r2SCAN meta-GGA gives Sc5SiSe4 (I4/m) a minimum over directions of the phonon-limited resistivity ρ at 300 K (r2SCAN, with SOC correction if any) of 20.81 uOhm cm.
Boltzmann equation in PET-OMat, on a structure that the potential relaxed and DFT didn't predicts that Y2GaTe (Cmcm) (temperature: 300) (remark: without scattering by electrons or spins; metallic, and in good metals electrons carry most of the heat; the lattice part leaves out scattering by electrons, so may be too high) has a MLIP-based phonon thermal conductivity in the b direction at 300 K from Boltzmann transport theory of 3.49 W/m-K and a c-axis κ_lat at 300 K from Boltzmann transport with a machine-learned force field of 9.21 W/m-K.
DFT (PBEsol) predicts that the (110) facet of cubic Ti3ZnO (Pm-3m) has a work function φ of 3.1 eV.
AMSET without the carriers' screening of phonons (r2SCAN's bands fitted to HSE06's, with spin-orbit coupling) predicts that wurtz-stannite Cu2CdSiSe4 has a ratio of POP to total scattering rate for holes in the pristine crystal at T = 600 K of 97 %, a ratio of the maximum p-type power factor along the best axis to the worst-axis power factor at the same carrier concentration (AMSET, 600 K) of 4.1, a doping-optimised p-type AMSET power factor along the most favourable axis at 600 K of 18.3 μW/(cm K²), a σ (p = 10¹⁹ cm⁻³, 600 K, AMSET) of 18 S/cm and a μ_h (p = 10¹⁹ cm⁻³, 600 K, AMSET) of 12 cm²/(V s).
HSE06+D3 gives tetragonal ordered GaSb0.5As0.5 (I-42d) an ε(0) of 14.
r2SCAN meta-GGA gives monoclinic V5C2 (C2/c) a modulus of elasticity in shear of 127 GPa and a Young's modulus (Y) of 329 GPa.
Boltzmann equation in r2SCAN gives chalcopyrite AgAlTe2 a relative coherence contribution to the lattice thermal conductivity at 300 K (BTE, r2SCAN) of 5.00 %, an anisotropy factor κ_lat(max)/κ_lat(min) at T = 300 K from the BTE with the r2SCAN meta-GGA of 1.05, a lowest principal lattice thermal conductivity at 300 K from the phonon Boltzmann equation with r2SCAN force constants of 1.59 W/m-K, a mean phonon Γ/ω (r2SCAN, 300 K) of 2.5 % and a BTE-calculated mean phonon thermal conductivity κ_ph at 300 K using the r²SCAN functional of 1.64 W/m-K.
HSE06 hybrid DFT predicts that tetragonal TiSnO3 has a calculated VBM–CBM gap of 2.3 eV. Measurements on TiSnO3 (R-3) find a band gap of 1.82 eV (powder, diffuse reflectance).
r2SCAN meta-GGA gives the (011) facet of orthorhombic TiTa2Mo (Immm) a surface energy per unit area of 2.5 J/m².
r2SCAN+rVV10 gives tetragonal CdInAlSe4 (I-4) a density of 4.95 g/cm3, an energy relative to the most stable decomposition products of 0 meV per atom and an E_coh of 3.48 eV atom⁻¹.
r2SCAN meta-GGA predicts that monoclinic Pb3TiO5 (P21) has a lattice contribution to the thermal conductivity at 300 K, maximized over direction (Boltzmann equation, r2SCAN functional) of 1.27 W/m-K.
r2SCAN+rVV10 gives orthorhombic Y2Sn3Sb (Amm2) a modulus of elasticity in shear of 42 GPa and a Young's modulus (Y) of 104 GPa.